First-principles data

DFT (LDA) predicts that Li2ClI (No. 166) (-3.6% biaxial strain in the (10-10) plane, other dimensions held) has a total energy per atom referenced to zero strain of 14.15 meV per atom and a mean in-plane stress (negative in compression) of -3.285 GPa.

PBE+U gives TmFe2In intermetallic (No. 225) a near-Fermi-level density of states (DOS, window half-width ≈ 0.2 eV) of 2.532 states/eV per atom, an average Fermi velocity of 1.311 10⁵ m/s, a near-E_F spin polarization of -79.74 % and a maximum spin magnetic moment on a single atom of 2.386 Bohr magnetons.

DFT-PBE gives an atomically thin sheet of WSeTe (remark: doubtful) an ionisation energy of 4.60 eV.

revPBE predicts that ZrTi2PdSi4 (Pm) has a mean atomic volume of 16.3 A^3/atom.

DFT-r2SCAN gives paramelaconite (Cu4O3) (-4.5% biaxial strain in the (001) plane) a net magnetization of 0.27 Bohr magnetons per atom.

DFT-PBEsol predicts that terbium telluride (TbTe2) (No. 129) (+0.75% biaxial strain in the (001) plane) (remark: doubtful) has a total energy per atom referenced to zero strain of 1.272 meV per atom.

DFT-PBEsol gives SiGe7 (P3m1) (-3% uniaxial strain along [0001]) (remark: without LO-TO splitting) a maximum zone-center phonon frequency (no LO-TO splitting) of 404 cm^-1.

DFT (LDA) predicts that indium lanthanum niobium oxide (InLaNb2O7) (No. 119) has a calculated minimum direct band gap of 0.984 eV.

Stillinger-Weber (force field) predicts that wurtzite GaN (P63mc) (+2.4% uniaxial strain along [1-100], other dimensions held) (remark: without LO-TO splitting) has a maximum zone-center phonon frequency (no LO-TO splitting) of 850 cm^-1. Experiment gives unstrained GaN (P63mc) a highest zone-centre phonon of 692 cm⁻¹ (300 K, inelastic x-ray scattering).

DFT-PBEsol gives scandium gallium aluminum oxide (ScGa2AlO6) (No. 8) a heat of formation of -2.64 eV per atom.

r²SCAN+D3(BJ) gives tungsten titanium molybdenum selenide (W2TiMoSe8) (No. 25) (-1% biaxial strain in the (010) plane) a distance from W to its farthest first-shell neighbor of 2.528 angstrom and a strain along the (010) plane normal of 0.438 %.

DFT-r2SCAN gives Ca2TiMnO6 (P4/mmm) (remark: not the ground state; doubtful) a near-Fermi-level density of states (DOS, window half-width ≈ 0.2 eV) of 0.045 states/eV per atom and a near-E_F spin polarization of -27.99 %.

RPBE predicts that SrPbTi2O6 (P4/mmm) has a heat of formation of -2.67 eV per atom.

PBE+D3 gives cadmium mercury telluride (Cd6HgTe7) (No. 160) (remark: doubtful: it includes the strain energy of another functional's geometry) a heat of formation of -0.36 eV per atom.

DFT (LDA) predicts that TlGaSeTe (R3m) has a lowest q = 0 optical phonon frequency ν_opt (minus sign if imaginary) of 35.16 cm^-1.

MACE-MPA-0+D3(BJ) (machine-learned potential) predicts that sodium niobium sulfide (NaNbS3) (No. 161) (remark: without LO-TO splitting) has a maximum zone-center phonon frequency (no LO-TO splitting) of 445 cm^-1.

MACE-MPA-0 (machine-learned potential) predicts that niobium ruthenium oxide (NbRu3O8) (No. 148) has a G_Hill of 83.03 GPa, an E_Hill of 225.3 GPa, a C11 of 391.9 GPa, a C12 of 174.8 GPa, a C13 of 238.3 GPa and a C33 of 282.3 GPa.

PBE+D3(BJ) predicts that 2H-SnS2 (-3% uniaxial strain along [11-20]) has an ε_s of 15.4. Experiment gives unstrained SnS2 (P-3m1) a static permittivity of 17.8 (in the basal plane).

DFT-PBEsol gives Pb3SiS8 (R-3m) (+1.6% biaxial strain in the (0001) plane) a near-Fermi-level density of states (DOS, window half-width ≈ 0.4 eV) of 0.307 states/eV per atom.

DFT-r2SCAN predicts that cubic CsPbBr3 (-2.4% uniaxial strain along [111]) (remark: without LO-TO splitting) has a maximum zone-center phonon frequency (no LO-TO splitting) of 89 cm^-1.

PET-MAD-S 1.6 (machine-learned potential) predicts that lithium tungsten bromide (Li3WBr6) (No. 225) has a mean atomic volume of 27.7 A^3/atom.

LDA (VWN) gives Ag (Fm-3m) (remark: doubtful: it includes the strain energy of another functional's geometry) a structural energy difference relative to the R-3m form of -1.10 meV per atom.

RPBE predicts that PbGeSSe (Pmn21) (+4.5% shear strain between [001] and [100]) has an electron effective mass of 0.28 m_e.

DFT-r2SCAN gives manganese gold iron oxide (MnAuFeO4) (No. 62) a maximum spin magnetic moment on a single atom of 4.030 Bohr magnetons.

HSEsol gives Cd4Hg2SeS5 (P3m1) (+3% biaxial strain in the (11-20) plane) a calculated minimum direct band gap of 0.787 eV.

DFT-PBEsol gives WNb2 (Fmmm) a density of 12.21 g/cm^3, an average nearest-neighbor distance of 2.757 angstrom, a length of lattice vector a of 3.204 angstrom, a unit-cell parameter b of 4.571 angstrom, a lattice constant c of 13.73 angstrom and an average of the 8 shortest interatomic distances from the Nb site of 2.802 angstrom.

PET-OMAD-S (machine-learned potential) predicts that AuAg (P-6m2) has a mean atomic volume of 16.8 A^3/atom.

DFT-PBE predicts that an atomically thin sheet of GeSSe (+0.8% biaxial strain in its plane) has a total energy per atom referenced to zero strain of 1.463 meV per atom and a mean in-plane 2D stress (positive = tensile) of 0.789 N/m.

r²SCAN+D3(BJ) gives Mo3ReS5Se3 (No. 156) (+1.2% uniaxial strain along [11-20]) a mean atomic volume of 18.8 A^3/atom.

LDA (VWN) gives Fe2PtPd intermetallic (No. 65) (at 4 GPa) a near-Fermi-level density of states (DOS, window half-width ≈ 0.2 eV) of 0.670 states/eV per atom, an average Fermi velocity of 4.200 10⁵ m/s, a near-E_F spin polarization of -39.41 % and a maximum spin magnetic moment on a single atom of 2.806 Bohr magnetons.

GFN1-xTB (tight binding) gives Ga8P3As3Sb2 (No. 6) (remark: without LO-TO splitting) a maximum zone-center phonon frequency (no LO-TO splitting) of 323 cm^-1.

r²SCAN+D3(BJ) gives WSSe (No. 187) (on the lattice of ReSSe) an average nearest-neighbor distance of 2.476 angstrom and an average of the 6 shortest interatomic distances from the W site of 2.476 angstrom.